{"formula": "cubic La2O3", "xc": "r2SCAN+D3", "formation energy per atom [eV per atom]": -3.71, "experimental value": "La2O3 (A-type, P-3m1): formation enthalpy = -1793.7 kJ/mol (298 K)"}
{"formula": "α-NbO2", "xc": "r2SCAN+D4", "formation energy per atom [eV per atom]": -2.84, "experimental value": "formation enthalpy = -798.15 kJ/mol (298 K)"}
{"formula": "Tl4PbTe3 (thallium lead telluride)", "sg": "I4/mcm", "xc": "rev-vdW-DF2", "formation energy per atom [eV per atom]": -0.32}
{"formula": "In2Te3", "sg": "Imm2", "xc": "HSE", "formation energy per atom [eV per atom]": -0.43, "experimental value": "In2Te3 (F-43m): formation enthalpy = -47 kcal/mol (298 K)"}
{"formula": "Be4B (beryllium boride)", "sg": "P4/nmm", "xc": "r2SCAN+rVV10", "formation energy per atom [eV per atom]": -0.01, "experimental value": "formation enthalpy = -18.8 kcal/mol, or -0.163 eV/atom (298 K)"}
{"formula": "spinel-type K2Zn(CN)4", "xc": "r2SCAN+D3", "formation energy per atom [eV per atom]": -0.20, "experimental value": "formation enthalpy = -100 kJ/mol (298 K)"}
{"formula": "NbSe3", "sg": "P21/m", "xc": "r²SCAN", "formation energy per atom [eV per atom]": -0.79}
{"formula": "Cu2Sb (copper antimonide)", "sg": "P4/nmm", "xc": "r²SCAN", "formation energy per atom [eV per atom]": 0.03, "experimental value": "formation enthalpy = -2.74 kcal/mol, or -0.0396 eV/atom (298 K)"}
{"formula": "LaAgSb2 (lanthanum silver antimonide)", "sg": "P4/nmm", "xc": "r2SCAN+rVV10, corrected for spin-orbit coupling", "formation energy per atom [eV per atom]": -0.86}
{"formula": "ThOTe", "sg": "P4/nmm", "xc": "r2SCAN+rVV10", "formation energy per atom [eV per atom]": -2.93}
{"formula": "CsCl-type YIr", "xc": "PET-OMATPES (a learned potential that was trained on r2SCAN), at its own relaxed structure and not DFT's", "formation energy per atom [eV per atom]": -0.91, "experimental value": "formation enthalpy = -132 kJ/mol, or -0.683 eV/atom (powder, direct synthesis calorimetry at 1473 K)"}
{"formula": "1:2 ordered perovskite Ba3MgNb2O9", "xc": "r2SCAN0", "formation energy per atom [eV per atom]": -3.25}
{"formula": "pyrite FeS2", "sg": "Pa-3", "xc": "HSE", "formation energy per atom [eV per atom]": -0.43, "experimental value": "formation enthalpy = -0.6146 eV/atom (298 K)"}
{"formula": "Fe2As (iron arsenide)", "sg": "P4/nmm", "xc": "HSE06+D3", "formation energy per atom [eV per atom]": -0.13}
{"formula": "Y3Sc2Al3O12", "sg": "Ia-3d", "xc": "r²SCAN", "formation energy per atom [eV per atom]": -3.71}
{"formula": "TeCl4", "sg": "C2/c", "xc": "MACE-MPA-0 (a learned potential that was trained on PBE), at its own relaxed structure and not DFT's", "formation energy per atom [eV per atom]": -0.62, "experimental value": "formation enthalpy = -77.2 kcal/mol (298 K)"}